First-principles data

Calculations on tetragonal PdPt [P4/nmm] (SL with (m, n) = (2, 2)) with GGA-PBEsol yield an unscreened plasma energy averaged over polarisation directions of 7.453 eV, a ħω_p,ab of 7.533 eV, a c-axis Drude plasma frequency of 7.290 eV, a directionally averaged resistivity–mean free path product of 4.072 10⁻¹⁶ Ω m², a ρ0λ within the basal plane of 3.995 10⁻¹⁶ Ω m² and a ρ0 × λ (∥ c) of 4.234 10⁻¹⁶ Ω m².
Experimentally, Pd (Fm-3m) has a plasma energy of 6.5 eV (crystalline, Drude fit). Calculations on Pd [Fm-3m] with r²SCAN yield an unscreened plasma energy averaged over polarisation directions of 7.132 eV and a directionally averaged resistivity–mean free path product of 4.555 10⁻¹⁶ Ω m².
As measured, Au (Fm-3m) has a plasma energy of 8.89 eV (Drude fit to optical data). Calculations on fcc Au with r2SCAN+rVV10 yield an unscreened plasma energy averaged over polarisation directions of 9.152 eV and a directionally averaged resistivity–mean free path product of 8.477 10⁻¹⁶ Ω m².
In experiments on Ir (Fm-3m), the product of resistivity and mean free path is 3.8 10⁻¹⁶ Ω m² (film, 295 K, by Fuchs' model, Fuchs-Sondheimer fit of resistivity against thickness). Calculations on face-centered cubic Ir with RPBE yield an unscreened plasma energy averaged over polarisation directions of 10.30 eV and a directionally averaged resistivity–mean free path product of 3.756 10⁻¹⁶ Ω m².